Calculated properties

Cs1 O8 S2 V1 (P-3, No. 147), (10-10) surface plane, outermost layer O, subsurface SO by r2SCAN+U => filled surface-state level above Ev 0.16 eV, mean of the two principal surface stresses (tension positive) 0.8 N/m
Co3 Cr1 O8 (C2/m, No. 12) by r2SCAN+U+rVV10 => M_tot (monolayer) 3 μB per formula unit, out-of-plane distance between a layer's outermost nuclei 1.90 angstrom, layer strain upon isolation from the bulk -0.2 %, interlayer d-spacing of the bulk 4.39 angstrom, minimum interlayer atom–atom distance 2.96 angstrom
alpha-MgPd3, (114) surface plane, outermost layer MgPd3, subsurface MgPd3 by r2SCAN meta-GGA => mean of the two principal surface stresses (tension positive) 1.6 N/m
Ag1 In1 S2 (R-3m, No. 166), F substituting for S by HSE06 hybrid DFT => trap level Et − Ev (0/+1) 0.90 eV, trap depth Ec − Et (0/+1) 0.01 eV
MgO, N migration by the interstitial mechanism, rock-salt, charge -1 by HSE06 hybrid DFT (remark: this method missed its lab check) => energy barrier for migration in three dimensions 1.42 eV
Au1 Cu1 F5 (P-1, No. 2), (010) surface plane, outermost layer a half-occupied layer of Au, subsurface F, from the bulk band edges by HSE06 hybrid DFT => IP 9.30 eV
Sb2Se3 (R-3c), (0001) surface, ending in Sb over 3 Se, from the bulk band edges by HSE06 hybrid DFT => IP 4.68 eV [experimental value: Sb2Se3 (orthorhombic, Pbnm setting, Pnma): ionisation energy = 5.13 eV ((100) face, XPS valence band edge and secondary electron cut-off)]
As1 Cu1 Ga2 Te2 (I-4m2, No. 119), Ga on the Cu site, growth conditions giving the lowest defect formation energy by r2SCAN+rVV10 with HSE06 band edges (remark: further charges may be stable) => E_form at the VBM (q = +2) 0.37 eV, E_form at the VBM (q = 0) 1.65 eV